* K2V3O8 (space group P4bm), transition: either: HSE06 fit to orders Weiss temperature θ from exchange constants fitted to HSE06 spin-configuration energies -3 K [measured: Curie-Weiss temperature = -17 K (along c, from the ⁵¹V NMR shift, on a single crystal)]